DFT results

Formula, Space group, Case, measured, Functional, Result
rhombohedral PbSnTe₂, R-3m, -, "Pb0.5Sn0.5Te (alloy, Fm-3m): thermal conductivity 0.77 W/(m K) (295 K, less the electrons' part)", r2SCAN+rVV10, "κL along a at 300 K (BTE, r2SCAN) 1.15 W/m-K; κL along b at 300 K (r2SCAN, phonon BTE) 1.15 W/m-K; c-axis κ_lat at 300 K from first-principles Boltzmann transport (r²SCAN) 1.11 W/m-K; phonon mean-free-path at a normalised accumulated thermal conductivity of 0.5 at 300 K (Peierls–Boltzmann equation, r²SCAN) 3.0 nm; isotopically pure average lattice thermal conductivity at 300 K (r2SCAN, BTE) 1.14 W/m-K; four-phonon scattering rate of heat-carrying phonons normalized to their total rate at 300 K (Boltzmann equation, r2SCAN functional) 19.0 %"
monoclinic CaCd₂Se₃, Cc, -, -, r2SCAN meta-GGA, density 4.50 g/cc; E_hull (compound itself excluded from the hull) 119 meV atom⁻¹; atomization energy per atom 3.13 eV per atom
cubic La₂Pt₂O₇, Fd-3m, temperature: 300, -, r2SCAN meta-GGA, "maximum directional lattice thermal conductivity at 300 K from the Boltzmann transport equation with r2SCAN 12.40 W/m-K; isotopically pure average lattice thermal conductivity at 300 K (r2SCAN, BTE) 12.45 W/m-K; four-phonon scattering rate of heat-carrying phonons normalized to their total rate at 300 K (Boltzmann equation, r2SCAN functional) 4.8 %; phonon mean-free-path at a normalised accumulated thermal conductivity of 0.5 at 300 K (Peierls–Boltzmann equation, r²SCAN) 138.4 nm; κL along a at 300 K (BTE, r2SCAN) 12.40 W/m-K; κL along b at 300 K (r2SCAN, phonon BTE) 12.40 W/m-K"
tetragonal TiMo₇, P4/mmm, (001) face, -, r2SCAN meta-GGA, surface energy γ 3.42 J/m2